Calculated properties

Within r²SCAN, SiC3N4 (space group Pm) is found to have an average electronic part of the relative permittivity of 5.357 and an orientationally averaged refractive index in the long-wavelength limit of 2.315.

Within GGA-PBEsol, RbScTe2 (space group P63/mmc) (remark: doubtful) is found to have an average electronic part of the relative permittivity of 8.480 and an orientationally averaged refractive index in the long-wavelength limit of 2.912.

Within r²SCAN+D4, Mg2Cd2SSe3 (space group P3m1) (+2% (11-20) biaxial strain) is found to have an average electronic part of the relative permittivity of 5.017 and an orientationally averaged refractive index in the long-wavelength limit of 2.240.

As measured, ZnSe (F-43m) has an electronic permittivity of 5.7 and a refractive index of 2.4 (at 2500 nm). Within GGA-PBEsol, ZnSe (space group P63mc) (remark: doubtful) is found to have an average electronic part of the relative permittivity of 7.399 and an orientationally averaged refractive index in the long-wavelength limit of 2.720.

Within PBEsol+D3(BJ), Li2LaInO4 (space group I-42m) is found to have an average electronic part of the relative permittivity of 4.361, an orientationally averaged refractive index in the long-wavelength limit of 2.088 and a Δn (ne − no) of 0.019.

As measured, unstrained AgAlSe2 (chalcopyrite, I-42d) has a refractive index of 2.47. Within HLE16, chalcopyrite AgAlSe2 (space group I-42d) (ε_[001] = -1%, uniaxial) is found to have an average electronic part of the relative permittivity of 4.886 and an orientationally averaged refractive index in the long-wavelength limit of 2.210.

Within r²SCAN, YInSc2B2N6 (space group Cm) (remark: doubtful) is found to have an average electronic part of the relative permittivity of 7.143 and an orientationally averaged refractive index in the long-wavelength limit of 2.673.

MgTe (space group Cm) was studied in GGA-PBEsol, where its average electronic part of the relative permittivity equals 5.601 and its orientationally averaged refractive index in the long-wavelength limit equals 2.367.

Within r²SCAN, BeZnSi2P4 (space group I-4) is found to have an average electronic part of the relative permittivity of 9.128 and an orientationally averaged refractive index in the long-wavelength limit of 3.021.

As measured, InAlP2 (alloy, F-43m) has a refractive index of 2.9251 (film, at 1735.21 nm, spectroscopic ellipsometry at 1.735 µm). InAlP2 (space group R3m) ((11-20)-plane biaxial strain: +3%, cell clamped out of plane) was studied in GGA-PBEsol (remark: doubtful), where its average electronic part of the relative permittivity equals 9.980 and its orientationally averaged refractive index in the long-wavelength limit equals 3.159.

Cs2MgBr4 (space group I4/mmm) was studied in r²SCAN, where its average electronic part of the relative permittivity equals 2.813, its orientationally averaged refractive index in the long-wavelength limit equals 1.677 and its Δn (ne − no) equals -0.021.

InGaP2 (space group Cmmm) was studied in r²SCAN+D3(BJ)-ATM, where its average electronic part of the relative permittivity equals 8.918 and its orientationally averaged refractive index in the long-wavelength limit equals 2.986.

Ba2CaB2O6 (space group C2/m) was studied in GGA-PBEsol, where its average electronic part of the relative permittivity equals 3.498 and its orientationally averaged refractive index in the long-wavelength limit equals 1.870.

Within GGA-PBEsol, CaBi2S4 (space group Cmcm) (remark: doubtful) is found to have an average electronic part of the relative permittivity of 12.07 and an orientationally averaged refractive index in the long-wavelength limit of 3.475.

Within AK13, Be2Zn3CdSe2S2Te2 (space group P1) is found to have an average electronic part of the relative permittivity of 5.784 and an orientationally averaged refractive index in the long-wavelength limit of 2.405.

NaLaScNbO6 (space group R3) was studied in EV93, where its average electronic part of the relative permittivity equals 4.246, its orientationally averaged refractive index in the long-wavelength limit equals 2.061 and its Δn (ne − no) equals -0.045.

Na2LiTl2Br5 (space group C2/m) was studied in r²SCAN, where its average electronic part of the relative permittivity equals 3.546 and its orientationally averaged refractive index in the long-wavelength limit equals 1.883.

Within r²SCAN+D3(BJ), CdZn3Te4 (space group P-4m2) (-0.8% (001) biaxial strain) is found to have an average electronic part of the relative permittivity of 7.795 and an orientationally averaged refractive index in the long-wavelength limit of 2.792.

K2ThCu2S4 (space group C2/m) (+1.5% (100) biaxial strain) was studied in GGA-PBEsol (remark: doubtful), where its average electronic part of the relative permittivity equals 5.975 and its orientationally averaged refractive index in the long-wavelength limit equals 2.444.

SnSi4O9 (space group C2) was studied in GGA-PBEsol, where its average electronic part of the relative permittivity equals 3.576 and its orientationally averaged refractive index in the long-wavelength limit equals 1.891.

Within GGA-PBEsol, HfGeO4 (space group Pmmm) (remark: doubtful) is found to have an average electronic part of the relative permittivity of 5.005 and an orientationally averaged refractive index in the long-wavelength limit of 2.237.

As measured, ZnGa2O4 (Fd-3m) has an electronic permittivity of 3.78 (single crystal, infrared ellipsometry). As measured, ZnGa2O4 (spinel, Fd-3m) has a refractive index of 1.936 (single crystal, at 800 nm, ellipsometry). Within EV93, ZnGa2O4 (space group Imma) is found to have an average electronic part of the relative permittivity of 4.091 and an orientationally averaged refractive index in the long-wavelength limit of 2.023.

CdSnSiO5 (space group C2/c) was studied in GGA-PBEsol, where its average electronic part of the relative permittivity equals 3.834 and its orientationally averaged refractive index in the long-wavelength limit equals 1.958.

Within GGA-PBEsol, NaAsSe2 (space group R-3m) (remark: doubtful) is found to have an average electronic part of the relative permittivity of 14.25 and an orientationally averaged refractive index in the long-wavelength limit of 3.776.

BiSO3F (space group P21/m) was studied in GGA-PBEsol, where its average electronic part of the relative permittivity equals 3.649 and its orientationally averaged refractive index in the long-wavelength limit equals 1.910.

Experimentally, SnO2 (rutile, P42/mnm) has an electronic permittivity of 3.92 (low temperature). Experimentally, SnO2 (tetragonal, P42/mnm) has a refractive index of 1.996 (at 589 nm). Within DFT-LDA, alpha-PbO2-type SnO2 (space group Pbcn) is found to have an average electronic part of the relative permittivity of 4.508 and an orientationally averaged refractive index in the long-wavelength limit of 2.123.

Within r²SCAN, MgHfO3 (space group Cmcm) is found to have an average electronic part of the relative permittivity of 3.989 and an orientationally averaged refractive index in the long-wavelength limit of 1.997.

Sr2GeSe4 (space group P21/m) was studied in r²SCAN+D3(BJ), where its average electronic part of the relative permittivity equals 5.374 and its orientationally averaged refractive index in the long-wavelength limit equals 2.318.

Within r²SCAN+D3(BJ)-ATM, SrInAlTe2Se2 (space group Pnc2) is found to have an average electronic part of the relative permittivity of 6.437 and an orientationally averaged refractive index in the long-wavelength limit of 2.537.

Within GGA-PBEsol, AuSiAs (space group R3m) (remark: doubtful) is found to have an average electronic part of the relative permittivity of 13.65 and an orientationally averaged refractive index in the long-wavelength limit of 3.695.

Within GGA-PBEsol, Rb2BaSrSb2 (space group P-4m2) (remark: doubtful) is found to have an average electronic part of the relative permittivity of 6.240 and an orientationally averaged refractive index in the long-wavelength limit of 2.498.

Within DFT-LDA, Li2ZrGeN2O2 (space group Pmm2) (remark: doubtful) is found to have an average electronic part of the relative permittivity of 6.676 and an orientationally averaged refractive index in the long-wavelength limit of 2.584.